At the DFT-r2SCAN level, MgHf2O5 (Cmcm, No. 63) shows a mean atomic volume of 13.2 Å³ per atom. According to DFT-r2SCAN, BeB144O23 (Cm, No. 8) has a mean atomic volume of 7.3 Å³ per atom. According to DFT-r2SCAN, NbO2 (I41/a, No. 88) has a mean atomic volume of 11.7 Å³ per atom. According to DFT-r2SCAN, CoHf29N40 (C2/m) has a mean atomic volume of 13.0 Å³ per atom. According to DFT-HSE06, Au2MoO4 (I41/amd, No. 141) has a mean atomic volume of 23.3 Å³ per atom. At the r2SCAN+rVV10 level, Ca5Cu2Ga2As4S2 (R-3m, No. 166) shows a mean atomic volume of 21.6 Å³ per atom. According to DFT-r2SCAN, RbSmS2 (R-3m, No. 166) has a mean atomic volume of 28.7 Å³ per atom. Experimentally, it has a volume of 28.34 Å³/atom (293 K, diffraction). At the r2SCAN+rVV10 level, GeCl2 (P-3m1) shows a mean atomic volume of 25.4 Å³ per atom. According to DFT-r2SCAN, CsThIr4Si4 (P4/mmm, No. 123) has a mean atomic volume of 20.8 Å³ per atom. At the DFT-r2SCAN level, Ni4B3 (C2/c) shows a mean atomic volume of 8.3 Å³ per atom. In experiments on it, the volume is 8.52 Å³/atom (diffraction). At the DFT-HSE06 level, BN (R3m, No. 160) shows a mean atomic volume of 5.8 Å³ per atom. When BN (F-43m) is measured, the volume is 5.91 Å³/atom (diffraction). According to DFT-r2SCAN, TeO3 (R-3c) has a mean atomic volume of 11.5 Å³ per atom. In the lab, it shows a volume of 11.27 Å³/atom (diffraction). According to r2SCAN+rVV10, CsAgHfTe3 (Cmcm, No. 63) has a mean atomic volume of 32.8 Å³ per atom. At the DFT-r2SCAN level, CaBiO(CO3)F (Pcca, No. 54) shows a mean atomic volume of 12.2 Å³ per atom. Measurements on it find a volume of 12.21 Å³/atom (diffraction). At the DFT-r2SCAN level, BaAgCuSiSe4 (I-4, No. 82) shows a mean atomic volume of 25.1 Å³ per atom. At the DFT-r2SCAN level, Cs3Nb8O12 (I4/mmm) shows a mean atomic volume of 15.8 Å³ per atom. At the DFT-r2SCAN level, MgZr4N5 (I4/m, No. 87) shows a mean atomic volume of 11.8 Å³ per atom. At the DFT-r2SCAN level, MgZnAlO2(BO3) (Pbam, No. 55) shows a mean atomic volume of 9.0 Å³ per atom. According to DFT-r2SCAN, Co2Fe2O3N (Cmm2, No. 35) has a mean atomic volume of 11.4 Å³ per atom. According to DFT-r2SCAN, SmCoGe2 (Cmcm, No. 63) has a mean atomic volume of 18.3 Å³ per atom. According to DFT-r2SCAN, SrWO4 (P4/nbm, No. 125) has a mean atomic volume of 14.6 Å³ per atom. At the r2SCAN+rVV10 level, CdBe3Se4 (Pmn21, No. 31) shows a mean atomic volume of 19.4 Å³ per atom. According to DFT-r2SCAN, ScNbN (P4/nmm, No. 129) has a mean atomic volume of 13.9 Å³ per atom. At the r2SCAN+rVV10 level, TlGaI4 (P21/c) shows a mean atomic volume of 40.8 Å³ per atom. At the DFT-HSE06 level, Sr6RhCu5As6 (P-62m) shows a mean atomic volume of 22.7 Å³ per atom. At the DFT-r2SCAN level, Be4MoN4 (P63mc, No. 186) shows a mean atomic volume of 7.7 Å³ per atom. According to DFT-r2SCAN, HfFeP (Pnma, No. 62) has a mean atomic volume of 14.1 Å³ per atom. At the DFT-r2SCAN level, Ba2YO3F (P-421m, No. 113) (non-spin-polarized) shows a mean atomic volume of 18.7 Å³ per atom. According to r2SCAN+rVV10, LiBiS2 (I41/amd, No. 141) has a mean atomic volume of 21.3 Å³ per atom. At the DFT-r2SCAN level, Rb2Pb2Ti2O7 (P-3m1, No. 164) shows a mean atomic volume of 19.9 Å³ per atom. At the DFT-r2SCAN level, SrPt2O5 (P42/mnm, No. 136) shows a mean atomic volume of 12.5 Å³ per atom. According to DFT-HSE06, Mn2Ge3O8 (P4332) has a mean atomic volume of 11.3 Å³ per atom.